Computed values

| Crystal | Space group | System | experiment | Theory | Result |
|---|---|---|---|---|---|
| TaNb3B4 (tantalum niobium boride) | Cm, #8 | - | - | r2SCAN meta-GGA | average DOS within approximately ±0.2 eV of the Fermi level 0.238 states/eV per atom |
| NbWIr2 intermetallic | Pmmm, #47 | - | - | OFR2 | average DOS within approximately ±0.2 eV of the Fermi level 0.676 states/eV per atom; mean Fermi velocity ⟨v_F⟩ 5.918 10⁵ m/s |
| Ag5Cu intermetallic | Pmmm, #47 | - | - | DFT (PBEsol) | average DOS within approximately ±0.2 eV of the Fermi level 0.265 states/eV per atom |
| CaYZn4 intermetallic | Immm, #71 | - | - | HISS | average DOS within approximately ±0.2 eV of the Fermi level 0.403 states/eV per atom |
| CaScCu2Si2 (calcium scandium copper silicide) | P-3m1, #164 | - | - | r2SCAN meta-GGA | average DOS within approximately ±0.2 eV of the Fermi level 0.394 states/eV per atom |
| B2 LuZn | - | - | - | PBEsol+SOC | average DOS within approximately ±0.2 eV of the Fermi level 0.825 states/eV per atom; mean Fermi velocity ⟨v_F⟩ 3.945 10⁵ m/s |
| AuAg2Zn intermetallic | I4/mmm, #139 | at the lattice parameters of AuCu2Zn | - | optB88-vdW | average DOS within approximately ±0.2 eV of the Fermi level 0.250 states/eV per atom; mean Fermi velocity ⟨v_F⟩ 13.30 10⁵ m/s |
| Pt | - | uniaxial strain ∥ [001]: +2% | unstrained Pt (Fm-3m): plasma energy = 5.15 eV (Drude fit by eye to infrared optical constants), plasma energy = 5.1 eV, plasma energy = 6.6 eV (300 K, infrared Drude fit) | OFR2 | average DOS within approximately ±0.2 eV of the Fermi level 1.795 states/eV per atom; mean Fermi velocity ⟨v_F⟩ 4.252 10⁵ m/s; unscreened plasma energy averaged over polarisation directions 8.807 eV; intraband plasma frequency ω_p (E ∥ ab) 8.819 eV; Drude plasma energy ħω_p along the c axis 8.785 eV; mean ρ_0 × λ over crystal directions 3.543 10⁻¹⁶ Ω m² |
| PdCo8 intermetallic | I4/mmm, #139 | - | - | OFR2 | average DOS within approximately ±0.2 eV of the Fermi level 0.984 states/eV per atom; electron spin polarization in an energy window around E_F -71.44 %; highest spin moment of any atom 1.784 μB |
| TaSi2 (tantalum silicide) | Cmcm, #63 | - | - | r2SCAN meta-GGA | average DOS within approximately ±0.2 eV of the Fermi level 0.368 states/eV per atom |
| InB2AsSb2 | P3m1, #156 | - | - | r2SCAN meta-GGA | average DOS within approximately ±0.2 eV of the Fermi level 0.255 states/eV per atom |
| CoNi2Ga | P4/mmm | - | - | rVV10 | average DOS within approximately ±0.2 eV of the Fermi level 1.123 states/eV per atom; mean Fermi velocity ⟨v_F⟩ 1.966 10⁵ m/s; electron spin polarization in an energy window around E_F -73.54 %; highest spin moment of any atom 1.272 μB |
| TiAuZnGa intermetallic | Pmmm, #47 | - | - | DFT (PBEsol) | average DOS within approximately ±0.2 eV of the Fermi level 0.544 states/eV per atom; mean Fermi velocity ⟨v_F⟩ 4.571 10⁵ m/s; G_H 57.71 GPa; VRH Young's modulus 151.5 GPa; unscreened plasma energy averaged over polarisation directions 4.709 eV; mean ρ_0 × λ over crystal directions 11.62 10⁻¹⁶ Ω m² |
| CaScTeSe | R3m, #160 | at the lattice parameters of CaYTeSe | - | TPSS | average DOS within approximately ±0.2 eV of the Fermi level 0.602 states/eV per atom; mean Fermi velocity ⟨v_F⟩ 3.702 10⁵ m/s |
| TaZr2SiC4 | P3m1, #156 | under 4.5 GPa | - | v2-sregTM | average DOS within approximately ±0.2 eV of the Fermi level 0.442 states/eV per atom |
| Ta3Ru intermetallic | Fm-3m, #225 | - | - | r2SCAN meta-GGA | average DOS within approximately ±0.2 eV of the Fermi level 0.592 states/eV per atom; mean Fermi velocity ⟨v_F⟩ 5.192 10⁵ m/s; unscreened plasma energy averaged over polarisation directions 5.779 eV; mean ρ_0 × λ over crystal directions 10.23 10⁻¹⁶ Ω m² |